Relaxed structures from a DFT study of Cr on Sb's site in Sb2Se3 (Pnma)

They can include metastable forms and reference structures, such as a clean host or a free molecule. Learned potentials proposed many of the starting structures, and made any amorphous part.

A periodic cell (CrSb23Se36, charge +3), relaxed in r2SCAN+rVV10 with forces of up to 0.15 eV/Å left:
60
Lattice="0 0 -11.609 0 -11.9659 0 -12.0115 0 0" pbc="T T T"
Sb -4.307 -4.957 -11.17
Sb -4.335 -8.96 -11.147
Sb -4.314 -0.957 -11.146
Se -10.554 -5.013 -10.957
Se -10.763 -9.335 -10.668
Se -10.89 -0.657 -10.706
Se -6.699 -8.944 -10.076
Se -6.664 -4.972 -10.066
Se -6.681 -0.989 -10.074
Sb -11.715 -7.031 -9.508
Sb -11.758 -2.931 -9.508
Se -3.459 -10.941 -9.379
Se -3.467 -6.971 -9.373
Se -3.456 -2.965 -9.379
Cr -11.077 -10.975 -9.086
Se -9.473 -2.991 -8.159
Se -9.144 -11.01 -8.069
Se -9.436 -7.005 -8.143
Sb -5.586 -10.919 -7.76
Sb -5.612 -6.94 -7.791
Sb -5.616 -2.942 -7.8
Se -0.348 -9.297 -7.675
Se -0.366 -0.687 -7.672
Se -0.571 -5.025 -7.436
Se -4.465 -8.932 -6.377
Se -4.509 -4.936 -6.392
Se -4.473 -0.945 -6.393
Sb -10.178 -5.013 -6.344
Sb -10.168 -8.862 -6.207
Sb -10.186 -1.159 -6.21
Sb -1.712 -10.963 -5.436
Sb -1.765 -6.935 -5.39
Sb -1.787 -3.089 -5.387
Se -7.621 -7.034 -5.18
Se -7.617 -2.973 -5.206
Se -7.591 -10.986 -5.122
Se -11.286 -7.018 -4.528
Se -11.311 -2.993 -4.506
Se -11.332 -10.983 -4.399
Sb -6.455 -8.995 -3.753
Sb -6.507 -4.998 -3.776
Sb -6.467 -1.006 -3.77
Se -2.49 -1.046 -3.675
Se -2.475 -8.939 -3.646
Se -2.367 -5.008 -3.634
Se -8.645 -8.964 -2.191
Se -8.651 -4.962 -2.2
Se -8.647 -1 -2.194
Sb -0.368 -0.971 -2.084
Sb -0.389 -9.059 -2.003
Sb -0.107 -5.011 -1.694
Se -5.466 -10.957 -1.477
Se -5.453 -6.939 -1.517
Se -5.439 -2.999 -1.488
Se -1.688 -11.017 -0.834
Se -1.5 -2.999 -0.693
Se -1.511 -6.989 -0.627
Sb -7.846 -10.97 -0.432
Sb -7.801 -6.965 -0.401
Sb -7.793 -2.977 -0.382

A periodic cell (CrSb23Se36, charge +1, atomic moments summing to 2 μB), relaxed in r2SCAN+rVV10 with forces of up to 0.18 eV/Å left:
60
Lattice="0 0 -11.609 0 -11.9659 0 -12.0115 0 0" pbc="T T T"
Sb -4.299 -8.954 -11.167
Sb -4.284 -4.954 -11.154
Sb -4.29 -0.964 -11.146
Se -10.528 -5.01 -11.021
Se -10.685 -9.19 -10.823
Se -10.811 -0.797 -10.824
Se -6.666 -8.964 -10.091
Se -6.656 -4.972 -10.082
Se -6.651 -0.983 -10.07
Sb -11.719 -7.069 -9.636
Sb -11.745 -2.949 -9.587
Se -3.455 -10.939 -9.362
Se -3.461 -6.976 -9.368
Se -3.453 -2.97 -9.362
Cr -11.589 -10.982 -9.214
Se -9.51 -3.005 -8.156
Se -9.39 -10.992 -8.122
Se -9.491 -6.968 -8.137
Sb -5.611 -6.955 -7.769
Sb -5.622 -2.938 -7.774
Sb -5.615 -10.928 -7.749
Se -0.507 -9.16 -7.567
Se -0.525 -0.811 -7.566
Se -0.657 -4.993 -7.317
Sb -10.173 -9.011 -6.366
Se -4.448 -8.938 -6.384
Se -4.472 -4.942 -6.412
Se -4.455 -0.947 -6.4
Sb -10.272 -5.028 -6.295
Sb -10.198 -0.997 -6.349
Sb -1.693 -10.95 -5.374
Sb -1.744 -3.098 -5.351
Sb -1.701 -6.952 -5.308
Se -7.543 -10.993 -5.158
Se -7.555 -7.009 -5.172
Se -7.564 -3.005 -5.194
Se -11.314 -10.988 -4.37
Se -11.279 -7.039 -4.429
Se -11.348 -2.953 -4.403
Sb -6.397 -8.999 -3.773
Sb -6.397 -5.001 -3.818
Sb -6.419 -1.024 -3.781
Se -2.448 -5.016 -3.585
Se -2.5 -0.981 -3.609
Se -2.424 -8.99 -3.544
Se -8.586 -8.978 -2.216
Se -8.557 -4.973 -2.226
Se -8.601 -0.997 -2.222
Sb -0.325 -0.994 -2.099
Sb -0.26 -8.999 -1.873
Sb -0.168 -4.976 -1.816
Se -5.444 -10.968 -1.469
Se -5.413 -6.966 -1.482
Se -5.415 -2.986 -1.461
Se -1.527 -10.99 -0.66
Se -1.542 -6.953 -0.682
Se -1.54 -2.992 -0.739
Sb -7.827 -10.972 -0.404
Sb -7.787 -6.981 -0.403
Sb -7.799 -2.997 -0.406

A periodic cell (CrSb23Se36, charge +1, atomic moments summing to 3.3 μB), relaxed in r2SCAN+rVV10 with forces of up to 0.19 eV/Å left:
60
Lattice="0 0 -11.609 0 -11.9659 0 -12.0115 0 0" pbc="T T T"
Sb -4.297 -8.951 -11.167
Sb -4.286 -4.95 -11.159
Sb -4.293 -0.959 -11.16
Se -10.514 -5.018 -11.024
Se -10.677 -9.192 -10.819
Se -10.718 -0.827 -10.837
Se -6.658 -8.955 -10.083
Se -6.655 -4.969 -10.086
Se -6.653 -0.978 -10.08
Sb -11.705 -7.067 -9.623
Sb -11.724 -2.951 -9.626
Se -3.465 -10.94 -9.365
Se -3.467 -6.967 -9.368
Se -3.46 -2.967 -9.367
Cr -11.6 -10.991 -9.257
Se -9.417 -10.998 -8.129
Se -9.481 -6.969 -8.124
Se -9.509 -3.029 -8.138
Sb -5.616 -6.952 -7.769
Sb -5.621 -2.935 -7.77
Sb -5.619 -10.929 -7.744
Se -0.507 -9.18 -7.575
Se -0.522 -0.814 -7.581
Se -0.665 -4.991 -7.289
Sb -10.188 -9.01 -6.36
Se -4.454 -8.938 -6.391
Se -4.469 -4.937 -6.413
Sb -10.206 -1.011 -6.362
Se -4.452 -0.951 -6.397
Sb -10.271 -5.021 -6.282
Sb -1.702 -10.967 -5.363
Sb -1.71 -6.938 -5.329
Sb -1.744 -3.07 -5.324
Se -7.551 -10.987 -5.164
Se -7.558 -7.002 -5.179
Se -7.561 -3.006 -5.193
Se -11.321 -10.987 -4.37
Se -11.304 -7.051 -4.417
Se -11.343 -2.958 -4.396
Sb -6.403 -8.99 -3.783
Sb -6.395 -5.001 -3.821
Sb -6.412 -1.017 -3.794
Se -2.451 -5.012 -3.582
Se -2.497 -0.979 -3.566
Se -2.457 -8.996 -3.549
Se -8.583 -8.976 -2.218
Se -8.554 -4.973 -2.235
Se -8.585 -0.991 -2.22
Sb -0.316 -0.981 -2.029
Sb -0.302 -8.998 -1.928
Sb -0.187 -4.982 -1.842
Se -5.443 -10.965 -1.476
Se -5.413 -6.968 -1.491
Se -5.414 -2.981 -1.475
Se -1.538 -6.957 -0.677
Se -1.538 -3.001 -0.715
Se -1.501 -10.976 -0.596
Sb -7.823 -10.974 -0.401
Sb -7.788 -6.978 -0.412
Sb -7.796 -2.997 -0.405

A periodic cell (CrSb23Se36, charge -1, atomic moments summing to 3.3 μB), relaxed in r2SCAN+rVV10 with forces of up to 0.10 eV/Å left:
60
Lattice="0 0 -11.609 0 -11.9659 0 -12.0115 0 0" pbc="T T T"
Sb -4.318 -4.942 -11.18
Sb -4.278 -0.964 -11.158
Sb -4.284 -8.939 -11.141
Se -10.479 -5.121 -11.026
Se -10.399 -1.251 -11.049
Se -10.498 -8.964 -10.947
Se -6.671 -8.951 -10.098
Se -6.673 -4.989 -10.085
Se -6.674 -0.989 -10.121
Cr -11.427 -11.07 -9.869
Sb -11.695 -7.013 -9.668
Sb -11.72 -3.014 -9.696
Se -3.496 -2.968 -9.359
Se -3.528 -10.944 -9.341
Se -3.473 -6.965 -9.349
Se -9.507 -10.84 -8.227
Se -9.527 -3.08 -8.111
Se -9.585 -6.952 -8.006
Se -0.567 -0.686 -7.915
Sb -5.698 -10.92 -7.769
Sb -5.64 -6.926 -7.78
Sb -5.657 -2.95 -7.756
Se -0.715 -8.969 -7.19
Se -0.73 -4.967 -7.133
Sb -10.319 -0.887 -6.644
Se -4.487 -8.942 -6.405
Se -4.469 -4.929 -6.406
Se -4.492 -0.941 -6.417
Sb -10.294 -9.017 -6.27
Sb -10.323 -4.967 -6.178
Sb -1.692 -7.054 -5.385
Se -7.58 -11.006 -5.171
Sb -1.76 -10.966 -5.187
Se -7.56 -7 -5.179
Se -7.566 -2.999 -5.172
Sb -1.784 -3.003 -5.151
Se -11.341 -11.03 -4.325
Se -11.357 -7.005 -4.254
Se -11.377 -2.908 -4.27
Sb -6.399 -8.992 -3.83
Sb -6.407 -4.992 -3.786
Sb -6.358 -1.016 -3.844
Se -2.525 -4.927 -3.489
Se -2.469 -9.075 -3.433
Se -2.511 -0.93 -3.328
Se -8.571 -8.965 -2.251
Se -8.594 -4.978 -2.258
Se -8.533 -0.989 -2.25
Sb -0.286 -4.968 -1.967
Sb -0.232 -1.013 -1.864
Sb -0.221 -8.996 -1.819
Se -5.393 -10.948 -1.486
Se -5.395 -6.964 -1.504
Se -5.379 -2.991 -1.498
Se -1.549 -6.973 -0.673
Se -1.511 -2.984 -0.585
Sb -7.77 -10.948 -0.439
Sb -7.799 -6.956 -0.446
Sb -7.803 -2.941 -0.427
Se -1.223 -10.991 -0.231

A periodic cell (CrSb23Se36, atomic moments summing to 2.6 μB), relaxed in r2SCAN+rVV10 with forces of up to 0.12 eV/Å left:
60
Lattice="0 0 -11.609 0 -11.9659 0 -12.0115 0 0" pbc="T T T"
Sb -4.324 -8.96 -11.158
Sb -4.318 -0.962 -11.159
Sb -4.294 -4.958 -11.136
Se -10.496 -5.027 -11.05
Se -10.676 -0.817 -10.856
Se -10.655 -9.205 -10.838
Se -6.69 -8.954 -10.079
Se -6.669 -4.975 -10.08
Se -6.691 -0.993 -10.089
Sb -11.667 -7.07 -9.624
Sb -11.668 -2.942 -9.625
Se -3.516 -10.946 -9.357
Se -3.472 -6.97 -9.355
Se -3.467 -2.969 -9.356
Cr -11.491 -10.991 -9.253
Se -9.341 -10.989 -8.121
Se -9.468 -6.978 -8.127
Se -9.468 -3.037 -8.136
Sb -5.631 -6.946 -7.774
Sb -5.626 -2.939 -7.765
Sb -5.665 -10.929 -7.748
Se -0.479 -9.187 -7.599
Se -0.48 -0.814 -7.611
Se -0.613 -4.995 -7.309
Sb -10.171 -9.034 -6.356
Se -4.484 -8.945 -6.396
Se -4.476 -4.938 -6.409
Sb -10.172 -1.004 -6.368
Se -4.473 -0.938 -6.396
Sb -10.241 -5.019 -6.26
Sb -1.693 -10.964 -5.369
Sb -1.706 -6.94 -5.376
Sb -1.711 -3.039 -5.354
Se -7.567 -7.013 -5.167
Se -7.563 -3.002 -5.173
Se -7.565 -10.997 -5.128
Se -11.307 -10.989 -4.394
Se -11.313 -7.051 -4.44
Se -11.322 -2.95 -4.412
Sb -6.422 -8.993 -3.758
Sb -6.401 -5.008 -3.806
Sb -6.416 -1.023 -3.762
Se -2.45 -8.981 -3.596
Se -2.423 -4.988 -3.623
Se -2.464 -0.984 -3.586
Se -8.609 -8.97 -2.214
Se -8.571 -4.98 -2.243
Se -8.602 -0.998 -2.209
Sb -0.34 -9.023 -1.885
Sb -0.196 -4.973 -1.874
Sb -0.34 -0.94 -1.918
Se -5.426 -6.962 -1.483
Se -5.425 -2.99 -1.468
Se -5.447 -10.962 -1.447
Se -1.55 -6.941 -0.695
Se -1.549 -3.002 -0.705
Se -1.633 -10.963 -0.617
Sb -7.845 -10.974 -0.384
Sb -7.808 -6.974 -0.415
Sb -7.81 -3 -0.402

A periodic cell (CrSb23Se36, charge +2, atomic moments summing to 1.3 μB), relaxed in r2SCAN+rVV10 with forces of up to 0.20 eV/Å left:
60
Lattice="0 0 -11.609 0 -11.9659 0 -12.0115 0 0" pbc="T T T"
Sb -4.321 -8.954 -11.141
Sb -4.324 -4.951 -11.147
Sb -4.322 -0.962 -11.142
Se -10.521 -5.014 -11.037
Se -10.624 -9.164 -10.857
Se -10.719 -0.867 -10.861
Se -6.697 -8.952 -10.092
Se -6.688 -4.963 -10.073
Se -6.688 -0.968 -10.079
Sb -11.712 -7.1 -9.607
Sb -11.751 -2.932 -9.586
Se -3.501 -10.943 -9.351
Se -3.493 -6.969 -9.361
Se -3.494 -2.966 -9.359
Cr -11.498 -11.016 -9.258
Se -9.519 -3.049 -8.154
Se -9.348 -11.02 -8.128
Se -9.49 -6.962 -8.136
Sb -5.659 -6.95 -7.764
Sb -5.669 -2.934 -7.776
Sb -5.658 -10.924 -7.734
Se -0.482 -9.206 -7.65
Se -0.512 -0.81 -7.645
Se -0.683 -5.001 -7.295
Sb -10.201 -9.026 -6.376
Se -4.453 -8.935 -6.41
Se -4.491 -4.934 -6.44
Sb -10.233 -1.03 -6.371
Se -4.465 -0.945 -6.419
Sb -10.293 -5.035 -6.281
Sb -1.731 -10.961 -5.263
Sb -1.709 -6.952 -5.294
Sb -1.739 -3.094 -5.326
Se -7.553 -6.991 -5.18
Se -7.57 -2.982 -5.193
Se -7.548 -10.972 -5.146
Se -11.305 -10.998 -4.387
Se -11.282 -7.071 -4.433
Se -11.332 -2.952 -4.414
Sb -6.371 -8.971 -3.797
Sb -6.383 -4.981 -3.837
Sb -6.399 -1.001 -3.798
Se -2.449 -5.022 -3.596
Se -2.437 -9.011 -3.498
Se -2.507 -0.971 -3.545
Se -8.552 -4.955 -2.254
Se -8.565 -8.955 -2.25
Se -8.583 -0.977 -2.244
Sb -0.321 -0.997 -1.991
Sb -0.239 -9.012 -1.83
Sb -0.125 -4.983 -1.732
Se -5.405 -10.954 -1.499
Se -5.392 -6.952 -1.515
Se -5.402 -2.978 -1.486
Se -1.543 -6.959 -0.676
Se -1.567 -3.004 -0.717
Se -1.479 -10.984 -0.554
Sb -7.788 -10.95 -0.429
Sb -7.776 -6.97 -0.448
Sb -7.791 -2.966 -0.431

A periodic cell (CrSb23Se36, charge +2, atomic moments summing to 2.7 μB), relaxed in r2SCAN+rVV10 with forces of up to 0.14 eV/Å left:
60
Lattice="0 0 -11.609 0 -11.9659 0 -12.0115 0 0" pbc="T T T"
Sb -4.304 -8.948 -11.156
Sb -4.301 -4.945 -11.151
Sb -4.302 -0.958 -11.134
Se -10.526 -5.009 -11.02
Se -10.668 -9.197 -10.817
Se -10.808 -0.802 -10.819
Se -6.676 -8.951 -10.087
Se -6.675 -4.958 -10.08
Se -6.669 -0.963 -10.065
Sb -11.713 -7.075 -9.644
Sb -11.766 -2.954 -9.594
Se -3.464 -10.938 -9.357
Se -3.477 -6.968 -9.365
Se -3.474 -2.969 -9.358
Cr -11.578 -10.985 -9.208
Se -9.527 -3.008 -8.162
Se -9.39 -10.997 -8.112
Se -9.49 -6.967 -8.129
Sb -5.634 -6.957 -7.762
Sb -5.651 -2.938 -7.764
Sb -5.632 -10.927 -7.74
Se -0.497 -9.169 -7.564
Se -0.534 -0.809 -7.566
Se -0.68 -5.002 -7.316
Sb -10.175 -9.008 -6.358
Se -4.44 -8.931 -6.405
Se -4.477 -4.936 -6.429
Sb -10.213 -1.008 -6.353
Se -4.453 -0.949 -6.416
Sb -10.295 -5.035 -6.306
Sb -1.685 -10.961 -5.365
Sb -1.687 -6.969 -5.291
Sb -1.743 -3.115 -5.338
Se -7.54 -10.977 -5.159
Se -7.557 -6.994 -5.165
Se -7.571 -2.993 -5.186
Se -11.311 -10.999 -4.352
Se -11.267 -7.041 -4.415
Se -11.351 -2.963 -4.388
Sb -6.37 -8.982 -3.792
Sb -6.376 -4.985 -3.836
Sb -6.395 -1.007 -3.806
Se -2.461 -5.036 -3.578
Se -2.504 -0.985 -3.603
Se -2.422 -9.005 -3.528
Se -8.565 -8.959 -2.235
Se -8.543 -4.956 -2.24
Se -8.582 -0.978 -2.239
Sb -0.323 -1.021 -2.114
Sb -0.259 -9.017 -1.871
Sb -0.179 -4.999 -1.8
Se -5.423 -10.962 -1.485
Se -5.396 -6.962 -1.493
Se -5.403 -2.978 -1.474
Se -1.544 -6.979 -0.66
Se -1.546 -3.01 -0.732
Se -1.498 -11.012 -0.638
Sb -7.81 -10.954 -0.43
Sb -7.772 -6.965 -0.42
Sb -7.787 -2.981 -0.425

A periodic cell (CrSb23Se36, charge -2, atomic moments summing to 2.9 μB), relaxed in r2SCAN+rVV10 with forces of up to 0.10 eV/Å left:
60
Lattice="0 0 -11.609 0 -11.9659 0 -12.0115 0 0" pbc="T T T"
Sb -4.291 -8.947 -11.169
Sb -4.256 -4.942 -11.173
Sb -4.29 -0.958 -11.192
Se -10.462 -5.12 -11.086
Se -10.392 -1.235 -11.055
Se -10.52 -8.946 -10.946
Se -6.683 -8.97 -10.109
Se -6.667 -4.99 -10.103
Se -6.674 -0.985 -10.12
Cr -11.464 -11.06 -9.859
Sb -11.775 -6.934 -9.7
Sb -11.739 -3.053 -9.744
Se -3.55 -10.945 -9.363
Se -3.494 -6.965 -9.35
Se -3.491 -2.975 -9.367
Se -9.518 -10.843 -8.213
Se -9.527 -3.117 -8.142
Se -9.618 -6.929 -8.033
Se -0.56 -0.73 -7.937
Sb -5.707 -10.917 -7.774
Sb -5.671 -6.934 -7.789
Sb -5.662 -2.953 -7.774
Se -0.728 -8.953 -7.224
Se -0.753 -4.929 -7.101
Sb -10.33 -0.897 -6.642
Se -4.501 -8.938 -6.416
Se -4.486 -4.941 -6.419
Se -4.489 -0.946 -6.444
Sb -10.32 -9.016 -6.267
Sb -10.322 -4.978 -6.218
Sb -1.677 -7.067 -5.359
Se -7.559 -11.014 -5.158
Se -7.552 -7.009 -5.177
Se -7.557 -3.002 -5.182
Sb -1.79 -10.969 -5.148
Sb -1.759 -3.001 -5.088
Se -11.326 -11.045 -4.418
Se -11.35 -7.015 -4.237
Se -11.365 -2.902 -4.185
Sb -6.377 -9.002 -3.816
Sb -6.386 -4.997 -3.813
Sb -6.339 -1.026 -3.836
Se -2.553 -4.933 -3.464
Se -2.446 -9.077 -3.42
Se -2.494 -0.882 -3.28
Se -8.566 -8.98 -2.26
Se -8.565 -4.976 -2.259
Se -8.524 -0.991 -2.265
Sb -0.284 -4.959 -1.955
Sb -0.153 -0.93 -1.833
Sb -0.145 -9.072 -1.688
Se -5.393 -10.952 -1.491
Se -5.376 -6.961 -1.523
Se -5.367 -2.999 -1.507
Se -1.542 -6.953 -0.629
Se -1.492 -2.962 -0.589
Sb -7.828 -10.956 -0.446
Sb -7.773 -6.95 -0.446
Sb -7.782 -2.946 -0.426
Se -1.303 -10.985 -0.169

A periodic cell (CrSb23Se36, charge -2, atomic moments summing to 3.8 μB), relaxed in r2SCAN+rVV10 with forces of up to 0.11 eV/Å left:
60
Lattice="0 0 -11.609 0 -11.9659 0 -12.0115 0 0" pbc="T T T"
Sb -4.287 -8.957 -11.171
Sb -4.279 -4.943 -11.191
Sb -4.289 -0.956 -11.194
Se -10.473 -5.122 -11.059
Se -10.403 -1.209 -11.027
Se -10.517 -9.013 -10.936
Se -6.684 -8.963 -10.111
Se -6.684 -4.984 -10.09
Se -6.687 -0.979 -10.127
Cr -11.502 -11.073 -9.796
Sb -11.728 -6.993 -9.664
Sb -11.721 -3.038 -9.7
Se -3.542 -10.941 -9.36
Se -3.483 -6.965 -9.364
Se -3.494 -2.966 -9.376
Se -9.535 -10.847 -8.212
Se -9.518 -3.101 -8.126
Se -9.58 -6.957 -8.046
Se -0.573 -0.733 -7.871
Sb -5.714 -10.92 -7.78
Sb -5.652 -6.919 -7.803
Sb -5.662 -2.945 -7.786
Se -0.702 -8.96 -7.222
Se -0.724 -4.965 -7.152
Sb -10.33 -0.892 -6.581
Se -4.502 -8.941 -6.424
Se -4.478 -4.927 -6.425
Se -4.495 -0.937 -6.435
Sb -10.287 -9.024 -6.28
Sb -10.312 -4.971 -6.218
Sb -1.679 -7.061 -5.361
Se -7.569 -11.006 -5.169
Sb -1.764 -10.967 -5.188
Se -7.556 -7.003 -5.179
Se -7.562 -3.004 -5.176
Sb -1.77 -2.988 -5.134
Se -11.316 -11.037 -4.392
Se -11.356 -2.899 -4.284
Se -11.349 -7.006 -4.247
Sb -6.383 -8.996 -3.827
Sb -6.396 -4.997 -3.796
Sb -6.352 -1.021 -3.834
Se -2.528 -4.921 -3.487
Se -2.434 -9.078 -3.427
Se -2.468 -0.901 -3.316
Se -8.571 -8.965 -2.257
Se -8.586 -4.974 -2.256
Se -8.536 -0.993 -2.256
Sb -0.287 -4.971 -1.935
Sb -0.159 -0.94 -1.811
Sb -0.165 -9.056 -1.731
Se -5.392 -10.95 -1.498
Se -5.39 -6.956 -1.513
Se -5.386 -2.989 -1.5
Se -1.551 -6.951 -0.639
Se -1.501 -2.969 -0.585
Sb -7.819 -10.943 -0.443
Sb -7.795 -6.941 -0.439
Sb -7.807 -2.949 -0.41
Se -1.302 -10.992 -0.181

A periodic cell (CrSb23Se36, charge +3), relaxed in r2SCAN+rVV10:
60
Lattice="0 0 -11.609 0 -11.9659 0 -12.0115 0 0" pbc="T T T"
Sb -4.296 -4.984 -11.242
Sb -4.169 -8.934 -11.125
Sb -4.142 -1.044 -11.082
Se -10.44 -8.988 -10.992
Se -10.497 -5.016 -11.019
Se -10.456 -1.038 -10.987
Se -6.749 -9.285 -10.503
Se -6.731 -0.691 -10.484
Se -6.702 -4.997 -10.16
Sb -11.642 -10.98 -9.668
Sb -11.649 -7.004 -9.653
Sb -11.672 -2.997 -9.661
Se -3.498 -10.974 -9.29
Se -3.589 -7.059 -9.335
Se -3.608 -2.939 -9.293
Se -9.518 -10.967 -8.031
Se -9.521 -6.973 -8.029
Se -9.54 -3.001 -8.036
Sb -5.739 -10.952 -7.793
Sb -5.792 -6.989 -7.746
Sb -5.84 -2.999 -7.738
Se -0.679 -8.953 -7.28
Se -0.682 -4.975 -7.26
Se -0.683 -0.988 -7.288
Se -4.557 -4.984 -6.546
Se -4.551 -8.977 -6.389
Se -4.588 -0.981 -6.393
Sb -10.322 -1.001 -6.252
Sb -10.318 -8.98 -6.25
Sb -10.312 -4.984 -6.237
Sb -1.751 -6.957 -5.351
Sb -1.751 -2.967 -5.361
Sb -1.741 -10.942 -5.337
Se -7.617 -10.985 -5.179
Se -7.563 -7.019 -5.05
Se -7.573 -2.994 -5.108
Se -11.384 -10.963 -4.28
Se -11.412 -6.951 -4.259
Se -11.406 -2.997 -4.28
Sb -6.296 -0.983 -3.993
Sb -6.295 -9.03 -3.945
Sb -6.336 -4.991 -3.689
Se -2.603 -4.96 -3.561
Se -2.515 -8.956 -3.537
Se -2.52 -0.973 -3.54
Se -8.528 -4.964 -2.206
Se -8.233 -9.345 -1.975
Sb -0.365 -8.938 -1.966
Sb -0.468 -4.957 -1.983
Sb -0.369 -0.968 -1.96
Se -8.235 -0.664 -1.961
Se -5.163 -11.011 -1.736
Se -5.291 -6.966 -1.487
Se -5.281 -3.014 -1.497
Cr -7.073 -11.002 -0.686
Se -1.518 -10.922 -0.581
Se -1.59 -6.968 -0.579
Se -1.608 -2.901 -0.573
Sb -7.697 -7.043 -0.44
Sb -7.665 -2.953 -0.441

A periodic cell (CrSb23Se36, charge +3, atomic moments summing to 1.9 μB), relaxed in r2SCAN+rVV10:
60
Lattice="0 0 -11.609 0 -11.9659 0 -12.0115 0 0" pbc="T T T"
Sb -4.369 -4.99 -11.233
Sb -4.207 -8.969 -11.138
Sb -4.219 -1.007 -11.114
Se -10.421 -8.967 -10.964
Se -10.468 -4.98 -10.971
Se -10.443 -1.006 -10.957
Se -6.721 -9.225 -10.416
Se -6.726 -0.76 -10.404
Se -6.682 -5.008 -10.059
Sb -11.676 -10.956 -9.668
Sb -11.675 -6.968 -9.666
Sb -11.697 -2.977 -9.663
Se -3.533 -7.083 -9.36
Se -3.472 -10.978 -9.327
Se -3.572 -2.915 -9.337
Se -9.519 -6.965 -8.055
Se -9.521 -10.954 -8.047
Se -9.539 -2.979 -8.049
Sb -5.729 -6.97 -7.791
Sb -5.776 -3.012 -7.762
Sb -5.665 -10.961 -7.724
Se -0.701 -8.952 -7.292
Se -0.693 -4.972 -7.291
Se -0.703 -0.977 -7.291
Se -4.526 -4.985 -6.541
Se -4.501 -8.972 -6.366
Se -4.527 -1.002 -6.379
Sb -10.325 -8.959 -6.275
Sb -10.315 -4.978 -6.263
Sb -10.326 -0.984 -6.268
Sb -1.716 -10.946 -5.298
Sb -1.722 -6.965 -5.315
Sb -1.722 -2.976 -5.321
Se -7.577 -11.012 -5.205
Se -7.575 -3 -5.155
Se -7.565 -7.035 -5.128
Se -11.341 -10.954 -4.258
Se -11.361 -6.951 -4.264
Se -11.351 -2.998 -4.284
Sb -6.364 -9.043 -3.896
Sb -6.359 -1.002 -3.896
Sb -6.449 -5.004 -3.703
Se -2.468 -8.955 -3.502
Se -2.549 -4.973 -3.518
Se -2.472 -0.989 -3.509
Se -8.596 -4.989 -2.223
Se -8.369 -9.233 -2.067
Se -8.371 -0.773 -2.07
Sb -0.278 -8.948 -1.966
Sb -0.373 -4.968 -1.96
Sb -0.289 -0.986 -1.951
Se -5.191 -10.975 -1.773
Se -5.348 -6.969 -1.508
Se -5.362 -3.031 -1.504
Cr -7.244 -10.983 -0.636
Se -1.478 -10.934 -0.625
Se -1.53 -6.972 -0.6
Se -1.559 -2.936 -0.604
Sb -7.761 -2.911 -0.452
Sb -7.741 -7.092 -0.439

A periodic cell (CrSb23Se36, charge +1, atomic moments summing to 2 μB), relaxed in r2SCAN+rVV10 with forces of up to 0.10 eV/Å left:
60
Lattice="0 0 -11.609 0 -11.9659 0 -12.0115 0 0" pbc="T T T"
Sb -4.22 -0.956 -11.259
Sb -4.26 -8.96 -11.219
Sb -4.331 -4.962 -11.174
Se -10.435 -9.019 -10.968
Se -10.483 -5.027 -10.973
Se -10.455 -1.04 -10.959
Se -6.741 -9.177 -10.385
Se -6.7 -0.779 -10.388
Se -6.683 -4.976 -10.08
Sb -11.659 -10.997 -9.634
Sb -11.662 -7.019 -9.636
Sb -11.671 -3.024 -9.625
Se -3.488 -10.96 -9.397
Se -3.564 -7.046 -9.387
Se -3.564 -2.931 -9.373
Se -9.512 -10.985 -8.026
Se -9.504 -7 -8.046
Se -9.503 -3.009 -8.043
Sb -5.632 -10.945 -7.761
Sb -5.73 -6.978 -7.766
Sb -5.718 -2.978 -7.786
Se -0.661 -8.984 -7.269
Se -0.664 -4.99 -7.272
Se -0.665 -0.996 -7.275
Se -4.544 -4.978 -6.5
Se -4.472 -8.944 -6.432
Se -4.477 -0.981 -6.431
Sb -10.28 -5.011 -6.251
Sb -10.283 -8.982 -6.239
Sb -10.285 -1.027 -6.246
Sb -1.733 -10.959 -5.326
Sb -1.743 -6.982 -5.34
Sb -1.739 -2.977 -5.333
Se -7.534 -10.971 -5.18
Se -7.568 -7.019 -5.137
Se -7.583 -2.943 -5.124
Se -11.359 -10.976 -4.287
Se -11.376 -6.97 -4.295
Se -11.369 -3.023 -4.3
Sb -6.332 -8.998 -3.811
Sb -6.458 -4.981 -3.76
Sb -6.37 -0.957 -3.811
Se -2.495 -8.968 -3.524
Se -2.538 -4.982 -3.539
Se -2.494 -0.998 -3.521
Se -8.602 -4.981 -2.248
Se -8.394 -9.188 -2.085
Se -8.407 -0.756 -2.052
Sb -0.308 -8.947 -1.985
Sb -0.373 -4.971 -1.972
Sb -0.308 -0.992 -1.974
Se -5.222 -10.975 -1.637
Se -5.374 -6.955 -1.513
Se -5.376 -3.004 -1.516
Se -1.473 -10.946 -0.617
Se -1.53 -6.973 -0.6
Se -1.535 -2.956 -0.596
Cr -7.368 -10.959 -0.536
Sb -7.769 -7.043 -0.461
Sb -7.752 -2.906 -0.423
